DFT (PBE) predicts that cubic Ir₃Y₄ (space group I-43d) has an average volume per atom of 22.7 Å³/atom.

DFT (PBE) gives rhombohedral Zn₄KP₃ (space group R-3m) an average volume per atom of 20.5 Å³/atom. In the lab, it shows a volume of 20.19 Å³/atom (200 K, diffraction).

DFT (r2SCAN) predicts that cubic CrOs₂Ge (space group Fm-3m) has an average volume per atom of 13.5 Å³/atom.

DFT (r2SCAN) predicts that rhombohedral Ni₄Mg₃O₈ (space group R-3m) has an average volume per atom of 9.5 Å³/atom.

r2SCAN+rVV10 predicts that Tl5V2Cl9 (space group F222) has an average volume per atom of 27.1 Å³/atom.

DFT (r2SCAN) predicts that RbNiAlF7 (space group P4mm) has an average volume per atom of 13.4 Å³/atom.

DFT (r2SCAN) predicts that orthorhombic Ni₂Hf₂P (space group Cmcm) has an average volume per atom of 15.2 Å³/atom.

r2SCAN+rVV10 gives TlSmTe2 (space group R-3m) an average volume per atom of 35.1 Å³/atom.

DFT (PBEsol) predicts that Co5B2P (space group I4/mcm) has an average volume per atom of 8.8 Å³/atom.

r2SCAN+rVV10 predicts that orthorhombic aluminum thiophosphate (AlPS₄) (space group I222) has an average volume per atom of 24.4 Å³/atom. In experiments on AlPS4 (P222), the volume is 23.99 Å³/atom (diffraction).

r2SCAN+rVV10 predicts that orthorhombic ZnAgKTe₂ (space group Cmme) has an average volume per atom of 28.8 Å³/atom.

DFT (PBE) gives triclinic MnCuF₆ (space group P-1) an average volume per atom of 12.4 Å³/atom.

hybrid DFT (HSE06) predicts that cristobalite-like boron phosphate has an average volume per atom of 10.7 Å³/atom. When BPO4 (I-4) is measured, the volume is 10.38 Å³/atom (diffraction).

DFT (r2SCAN) gives tetragonal FeCaPH (space group P4/nmm) an average volume per atom of 14.7 Å³/atom.

DFT (PBE) predicts that trigonal mercury sulfide (HgS) (space group P3₂21) has an average volume per atom of 28.1 Å³/atom. Experiment gives it a volume of 23.55 Å³/atom (diffraction).

DFT (r2SCAN) predicts that cubic Fe₃Y₄C₃ (space group P-43n) has an average volume per atom of 18.8 Å³/atom.

DFT (r2SCAN) predicts that Ca2InTaO6 (space group P21/c) has an average volume per atom of 12.5 Å³/atom.

r2SCANh gives orthorhombic Bi₂AgO₂Br₃ (space group Imm2) an average volume per atom of 22.8 Å³/atom.

DFT (r2SCAN) gives rhombohedral Mn₂Sr₃As₂Te₂ (space group R-3m) an average volume per atom of 29.4 Å³/atom.

r2SCANh predicts that CdGaAlS4 (space group I-4) has an average volume per atom of 22.8 Å³/atom.

r2SCAN+rVV10 predicts that tetragonal protactinium pentafluoride (PaF₅) (space group I4/m) has an average volume per atom of 15.0 Å³/atom.

DFT (r2SCAN) predicts that BaFeRhAs2 (space group I-4m2) has an average volume per atom of 21.4 Å³/atom.

DFT (PBE) gives La3Re2O10 (space group C2/m) an average volume per atom of 13.6 Å³/atom. In the lab, it shows a volume of 13.31 Å³/atom (diffraction).

r2SCAN+rVV10 predicts that (H3O)LiSO4 (space group R3) has an average volume per atom of 10.3 Å³/atom.

DFT (PBE) predicts that BaCu2Se2 (space group I4/mmm) has an average volume per atom of 21.8 Å³/atom. Measurements on BaCu2Se2 (I4/mmm) find a volume of 21.52 Å³/atom (diffraction).

DFT (r2SCAN) gives cubic Cu₃Pd₄Ni (space group Im-3m) an average volume per atom of 13.2 Å³/atom.

DFT (PBE) gives tetragonal Hg₉Ce₂Li₃ (space group P-4m2) an average volume per atom of 22.8 Å³/atom.

r2SCAN+U predicts that tetragonal Cr₂GaK₄F₁₂ (space group I4₁md) has an average volume per atom of 14.4 Å³/atom.

DFT (r2SCAN) gives tetragonal Cd₂Au₄Eu (space group I4/mmm) an average volume per atom of 20.7 Å³/atom.

DFT (r2SCAN) gives orthorhombic TiKCl₃ (space group Pnma) an average volume per atom of 25.8 Å³/atom.

DFT (PBE) gives hexagonal ReHfSi (space group P-62m) an average volume per atom of 15.9 Å³/atom.

r2SCANh gives tetragonal Ga₂ZnGeN₄ (space group I-4) an average volume per atom of 11.2 Å³/atom.